With MACE-MPA-0 (machine-learned potential), we obtain for hexagonal copper nickel sulfide CuNiS₂ in P6̄m2 a formation energy of -0.2 eV/atom.
With PET-MAD-S 1.6 (machine-learned potential), we obtain for rhombohedral molybdenum silver sulfide Mo₆AgS₈ in R3̄ a volume of 19 Å³/atom.
With DFT-PBEsol, we obtain for an atomically thin sheet of tantalum sulfide TaS₂ (constrained to the TaSe₂ lattice) a work function of 5.1 eV.
With DFT-PBE, we obtain for trigonal ordered Sn₀.₁₂₅Ge₀.₈₇₅ in P3m1 a computed band gap of 0.0 eV. When Sn0.125Ge0.875 (alloy, Fd-3m) is measured, the band gap is 0.46 eV (film, 295 K, photoluminescence peak).